Q: What does PET-OMat-S (machine-learned potential) give for NiVO4 (#13) (at a pressure of 1.5 GPa)?
A: The atomic volume is 10.1 Å³/atom.

Q: What does SevenNet-l3i5 (machine-learned potential) give for BeMn3Te4 (#115) (+1.5% [110] uniaxial strain)?
A: The atomic volume is 29.9 Å³/atom.

Task: estimate the SevenNet-l3i5+D3(BJ) (machine-learned potential) result for AgSe2O5 (#15).
Answer: atomic volume 15.7 Å³/atom

Measurements on C6H8N2O3 (C2/c) at ambient pressure find a volume of 9.15 Å³/atom (120 K, diffraction).
Q: What does HSE06+D3(BJ) give for C6H8N2O3 (#15) (at a pressure of 1.5 GPa)?
A: The atomic volume is 8.3 Å³/atom.

Task: estimate the MACE-MPA-0 (machine-learned potential) result for Ni2Pd4Ge3 (#38) ((001)-plane biaxial strain: -1%).
Answer: atomic volume 14.4 Å³/atom

Q: What does CHGNet 0.3.0 (machine-learned potential) give for Li2CdSiS2Se2 (#9) ((001)-plane biaxial strain: +1.5%)?
A: The atomic volume is 23.5 Å³/atom.

Task: estimate the PBEsol result for La3Ag3Sb4 (I-43d).
Answer: atomic volume 25.6 Å³/atom

In experiments on C6H8O4 (P1), the volume is 9.21 Å³/atom (293 K, diffraction).
Task: estimate the HSE06+D3 result for C6H8O4 (#1).
Answer: atomic volume 8.7 Å³/atom

Q: What does rVV10 give for indium monoselenide (#186)?
A: The atomic volume is 30.8 Å³/atom.

Q: What does PBEsol give for ordered Hg0.5Zn0.5O (#141)?
A: The atomic volume is 12.2 Å³/atom.

Task: estimate the SCAN result for ordered CaTe0.75S0.25 (#221).
Answer: atomic volume 30.3 Å³/atom

Q: What does r2SCAN+D3(BJ) give for C6FI2N3O6 (#5) (at a pressure of 0.5 GPa)?
A: The atomic volume is 15.5 Å³/atom.

Q: What does r²SCAN give for Y5As (#166)?
A: The atomic volume is 32.0 Å³/atom.

Task: estimate the PBEsol result for CuAlF4 (P-43m).
Answer: atomic volume 13.6 Å³/atom

Experimentally, Sb2O5 (C2/c) has a volume of 11.37 Å³/atom (diffraction).
Q: What does MACE-MPA-0 (machine-learned potential) give for antimony pentoxide (#15)?
A: The atomic volume is 12.0 Å³/atom.

Task: estimate the PBEsol result for ZrNb2MoSi4 (R-3m).
Answer: atomic volume 16.8 Å³/atom

Q: What does LAK give for Pb3ZrTi2O9 (#65) (at a pressure of 6 GPa)?
A: The atomic volume is 12.9 Å³/atom.

Task: estimate the PET-OMAD-S (machine-learned potential) result for Ga6AsP5 (#146).
Answer: atomic volume 20.5 Å³/atom

Task: estimate the PBEsol result for GeSn6C (R3m) (at 2 GPa).
Answer: atomic volume 27.8 Å³/atom

Task: estimate the r2SCAN+rVV10 result for Fe2S3N (#12) (C2/m-ordered, unlike-pair fraction 0%).
Answer: atomic volume 12.9 Å³/atom

Task: estimate the r²SCAN result for V3Mo2 (R-3m) (-1.5% uniaxial strain along [11-20]).
Answer: atomic volume 14.1 Å³/atom

Task: estimate the HISS result for Sb2AsTe (#12).
Answer: atomic volume 27.1 Å³/atom

Q: What does HSE06 give for Pb2MgSbBi (Cmc21)?
A: The atomic volume is 32.0 Å³/atom.

Task: estimate the PBEsol result for CuPS3 (#136).
Answer: atomic volume 20.4 Å³/atom